Calculated properties

Ca₂NH [#164]
functional: LDA
calculated lowest direct band-gap energy E_dir: 1.822 eV

CdZnSn₂O₆ [#146], +0.75% equibiaxial strain in (101̄0)
functional: LDA
remark: doubtful
harmonic average of the effective mass of holes over crystal directions: 2.379 mₑ

theta-TaN [#187], (0001) plane strained biaxially by +2.4%, remaining dimensions unchanged
functional: PBEsol
electronic density of states at the Fermi level N(EF): 0.036 states/eV per atom
E_strain: 31.99 meV/atom
mean in-plane stress σ∥ (positive = tensile): 19.01 GPa

Fe [I4/mmm]
functional: PBE
cell volume per atom: 10.8 Å^3/atom
experiment: Fe (Im-3m): volume = 11.78 Å³/atom (diffraction)

NiGe [#216]
functional: revPBE
remark: doubtful: it includes the strain energy of another functional's geometry
formation energy: 0.27 eV atom⁻¹

WMo₃ [#2]
functional: WC
calculated E_gap: 0.00 eV

GaScN₂ [#156]
functional: PBEsol
static dielectric constant ε0: 12.9

Pb₅C₃Ge₂ [#156], at a pressure of 1.5 GPa
functional: PBEsol
near-Fermi-level density of states (DOS, window half-width ≈ 0.2 eV): 0.288 states/eV per atom

InCuO [#67]
functional: PBEsol
near-Fermi-level density of states (DOS, window half-width ≈ 0.4 eV): 0.177 states/eV per atom

YSc₄In₂N₇ [#160], -3% equibiaxial strain in (112̄0)
functional: PET-OMAD-S (machine-learned potential)
cell volume per atom: 11.5 Å^3/atom

La₂Fe₂Zn₃Bi [#63]
functional: PBE
lattice parameter along the a axis: 4.532 Å
cell length b: 16.55 Å
unit-cell parameter c: 9.160 Å

TiMo₃Se₄Te₄ [#6], -1.2% equibiaxial strain in (001)
functional: rev-vdW-DF2
calculated E_gap: 0.00 eV